DFT results

iridium cobalt palladium silicide (IrCoPdSi₆) in No. 156, at a pressure of 4.5 GPa | PBEsol | lattice parameter a: 3.903 angstrom | cell length c: 9.616 angstrom | density: 6.885 g/cm³ | average distance from each atom to its closest neighbor: 2.338 angstrom | Pd-site bond length averaged over the 8 nearest neighbours: 2.445 angstrom
titanium niobium oxide (TiNbO₄) in No. 65, under biaxial strain of +2% in the (001) plane | PBEsol | lattice parameter a: 6.753 angstrom | b: 6.894 angstrom | cell length c: 2.904 angstrom | density: 5.030 g/cm³ | average distance from each atom to its closest neighbor: 1.998 angstrom | shortest Nb–neighbor distance in the first coordination shell: 2.037 angstrom
Fe-Pt-Ni compound Fe₂Pt₃Ni in No. 10 | PBE | lattice parameter a: 4.617 angstrom | b: 2.726 angstrom | cell length c: 6.594 angstrom | density: 15.13 g/cm³ | average distance from each atom to its closest neighbor: 2.666 angstrom | cell angle beta (conventional cell): 91.85 degrees
Sn4S4Se3Te in P3m1, +2% uniaxial strain along [11-20] | PBE+D3(BJ) | lattice parameter a: 3.772 angstrom | cell length c: 23.82 angstrom | density: 5.403 g/cm³ | average distance from each atom to its closest neighbor: 2.662 angstrom | shortest Se–neighbor distance in the first coordination shell: 2.695 angstrom | distance from selenium to the furthest atom in its first coordination sphere: 2.737 angstrom
SnF4 in I4/mmm, -0.8% biaxial strain in the (001) plane | r2SCAN+D3(BJ) | lattice parameter a: 4.040 angstrom | cell length c: 7.706 angstrom | density: 5.142 g/cm³ | average distance from each atom to its closest neighbor: 1.949 angstrom | distance from fluorine to the furthest atom in its first coordination sphere: 2.020 angstrom | lattice strain perpendicular to the (001) planes: 0.054 % [experiment: unstrained SnF4 (SnF4 type, I4/mmm): a = 4.048, c = 7.93 Å; unstrained SnF4 (tetragonal, I4/mmm): density 4.78 g/cm³ (298 K)]
molybdenum tantalum nitride (Mo₂TaN₃) in No. 164, at a pressure of 1.5 GPa | PBEsol | lattice parameter a: 3.085 angstrom | cell length c: 7.349 angstrom | density: 11.37 g/cm³ | average distance from each atom to its closest neighbor: 2.153 angstrom | Ta-site bond length averaged over the 6 nearest neighbours: 2.143 angstrom
strontium manganese oxide (SrMn₂O₄) in No. 15, under uniaxial strain of +1% in the [100] direction | PBE | lattice parameter a: 8.582 angstrom | b: 9.835 angstrom | cell length c: 6.041 angstrom | density: 4.871 g/cm³ | average distance from each atom to its closest neighbor: 1.983 angstrom | shortest Mn–neighbor distance in the first coordination shell: 1.885 angstrom
InGa5P3As3 in Cm, -2.25% biaxial strain in the (001) plane | PBEsol | lattice parameter a: 14.40 angstrom | b: 3.876 angstrom | cell length c: 9.631 angstrom | density: 5.013 g/cm³ | average distance from each atom to its closest neighbor: 2.379 angstrom | shortest P–neighbor distance in the first coordination shell: 2.324 angstrom
hexagonal InNi₂ in No. 194 | PBE | lattice parameter a: 4.320 angstrom | cell length c: 5.258 angstrom | density: 9.075 g/cm³ | average distance from each atom to its closest neighbor: 2.539 angstrom | shortest In–neighbor distance in the first coordination shell: 2.494 angstrom | distance from indium to the furthest atom in its first coordination sphere: 2.819 angstrom [experiment: a = 4.189, c = 5.123 Å (diffraction)]
silver titanium manganese fluoride (Ag₆TiMn₂F₁₈) in No. 164 | PBE+U | lattice parameter a: 9.925 angstrom | cell length c: 4.843 angstrom
CuCr2F7 in C2/c | PBE+U | lattice parameter a: 20.18 angstrom | b: 5.165 angstrom | cell length c: 5.414 angstrom | cell angle beta (conventional cell): 93.50 degrees
LaZn in Pm-3m | PBEsol | lattice parameter a: 3.689 angstrom | density: 6.758 g/cm³ | average distance from each atom to its closest neighbor: 3.195 angstrom [experiment: a = 3.759 Å (CsCl type, 298 K)]
AsNi₂P in No. 187 | PBEsol | lattice parameter a: 3.497 angstrom | cell length c: 4.913 angstrom | density: 7.127 g/cm³ | average distance from each atom to its closest neighbor: 2.352 angstrom | shortest Ni–neighbor distance in the first coordination shell: 2.341 angstrom | distance from nickel to the furthest atom in its first coordination sphere: 2.542 angstrom
N₄Si₂Zr in No. 160, under biaxial strain of +2.4% in the (0001) plane | PBEsol | lattice parameter a: 5.862 angstrom | density: 4.656 g/cm³ | average distance from each atom to its closest neighbor: 1.875 angstrom | distance from nitrogen to the furthest atom in its first coordination sphere: 2.166 angstrom
Cd₂SSe₃Zn₂ in No. 6 | r2SCAN | lattice parameter a: 6.789 angstrom | b: 4.114 angstrom | cell length c: 7.128 angstrom | density: 5.208 g/cm³ | average distance from each atom to its closest neighbor: 2.450 angstrom | cell angle beta (conventional cell): 90.02 degrees
15R-ZnS in R3m, -1% biaxial strain in the (0001) plane | PBE | lattice parameter a: 3.810 angstrom | cell length c: 47.50 angstrom | density: 4.064 g/cm³ | average distance from each atom to its closest neighbor: 2.344 angstrom | shortest Zn–neighbor distance in the first coordination shell: 2.344 angstrom | distance from zinc to the furthest atom in its first coordination sphere: 2.358 angstrom [experiment: unstrained ZnS (15R, R3m): a = 3.82, c = 46.8 Å (hexagonal axes); unstrained ZnS (phase not stated): density 4 g/cm³ (powder, typical pigment grade)]
In₄SSe₂Te in No. 160 | PBE+D3(BJ) | lattice parameter a: 4.074 angstrom | cell length c: 49.82 angstrom | density: 5.405 g/cm³ | average distance from each atom to its closest neighbor: 2.681 angstrom | shortest Se–neighbor distance in the first coordination shell: 2.667 angstrom | distance from selenium to the furthest atom in its first coordination sphere: 2.674 angstrom
niobium tungsten molybdenum selenide (NbW₂MoSe₈) in No. 44, under biaxial strain of +0.75% in the (010) plane | PBE+D3(BJ) | lattice parameter a: 3.341 angstrom | b: 25.16 angstrom | cell length c: 5.791 angstrom | density: 8.105 g/cm³ | average distance from each atom to its closest neighbor: 2.546 angstrom | shortest Se–neighbor distance in the first coordination shell: 2.541 angstrom
Ge₃O₈Si in No. 10, under biaxial strain of +1% in the (100) plane | r2SCAN | lattice parameter a: 4.309 angstrom | b: 2.855 angstrom | cell length c: 8.815 angstrom | density: 5.726 g/cm³ | average distance from each atom to its closest neighbor: 1.843 angstrom | shortest Si–neighbor distance in the first coordination shell: 1.788 angstrom
hafnium zirconium titanium oxide (Hf₂ZrTiO₈) in No. 65, under biaxial strain of +2.4% in the (010) plane | PBEsol | lattice parameter a: 6.899 angstrom | b: 6.670 angstrom | cell length c: 6.454 angstrom | density: 6.979 g/cm³ | average distance from each atom to its closest neighbor: 2.032 angstrom | shortest Zr–neighbor distance in the first coordination shell: 2.062 angstrom
MoSe₂Te₂W in No. 6 | rev-vdW-DF2 | lattice parameter a: 6.079 angstrom | b: 3.400 angstrom | cell length c: 13.60 angstrom | density: 8.189 g/cm³ | average distance from each atom to its closest neighbor: 2.643 angstrom | cell angle beta (conventional cell): 91.38 degrees
NbO₄Sb in No. 33, under biaxial strain of +0.5% in the (001) plane | r2SCAN | lattice parameter a: 5.594 angstrom | b: 4.958 angstrom | cell length c: 11.89 angstrom | density: 5.615 g/cm³ | average distance from each atom to its closest neighbor: 1.923 angstrom | shortest Sb–neighbor distance in the first coordination shell: 2.019 angstrom [experiment: NbO4Sb (Pna21): a = 5.557, b = 4.932, c = 11.795 Å (diffraction, on the paper's own axes); unstrained NbO4Sb (stibiocolumbite, Pna21): density 5.68 g/cm³]
Hg₃S₂Se in No. 156 | PBE | lattice parameter a: 4.301 angstrom | cell length c: 10.56 angstrom | density: 7.309 g/cm³ | average distance from each atom to its closest neighbor: 2.612 angstrom | shortest Hg–neighbor distance in the first coordination shell: 2.584 angstrom | distance from mercury to the furthest atom in its first coordination sphere: 2.709 angstrom
CuPH4 in Cmmm, at 4 GPa | rev-vdW-DF2 | lattice parameter a: 5.792 angstrom | b: 5.800 angstrom | cell length c: 2.768 angstrom | density: 3.520 g/cm³ | average distance from each atom to its closest neighbor: 1.745 angstrom | P-site bond length averaged over the 6 nearest neighbours: 1.740 angstrom